First-principles data

We ran HSE on BN [Imm2] and found that its computed direct band gap is 3.11 eV. Experiment gives BN (hexagonal (h-BN), P63/mmc) a smallest direct gap of 6.4 eV (film, 300 K, photocurrent spectroscopy).
We ran HSE on SrSbO3 [P21/c] and found that its computed direct band gap is 2.87 eV.
When Ba2SrSbN [Cmcm] is calculated with HSE, the computed direct band gap is 1.38 eV.
When NaLi5Sb2 [R3m] is calculated with r²SCAN, the computed direct band gap is 1.58 eV.
When TlScTe2 [R-3m] is calculated with HSE, the computed direct band gap is 1.08 eV.
We ran HSE on InBN2 [R-3m] and found that its computed direct band gap is 3.20 eV, its density ρ is 5.15 g cm⁻³ and its E_hull (compound itself excluded from the hull) is 361 meV/atom.
We ran HSE on tetragonal scheelite BiVO4 and found that its computed direct band gap is 3.33 eV.
When KMg2Cd2As3 [P-4m2] is calculated with GGA-PBEsol, the computed direct band gap is 0.45 eV.